Computed values

* HfTi3CN (Amm2, no. 38): r²SCAN volume 13.5 Å3/atom
* CuSnF6 (P-1): MACE-MPA-0 (machine-learned potential) (remark: doubtful) volume 14.8 Å3/atom [measured: volume = 13.44 Å³/atom (diffraction)]
* Al2Ga2S5Se (C2, no. 5): PBEsol orientationally averaged effective hole mass (harmonic average) 0.610 m0, GH 41.26 GPa, VRH-averaged elastic modulus E 107.9 GPa, ν (Hill average) 0.308, longitudinal acoustic velocity (polycrystalline average) 6.113 km s⁻¹
* PbTi2SnO6 (Amm2, no. 38): r²SCAN (remark: doubtful: two programs disagree under PBEsol) cell parameter along the c axis 9.251 angstrom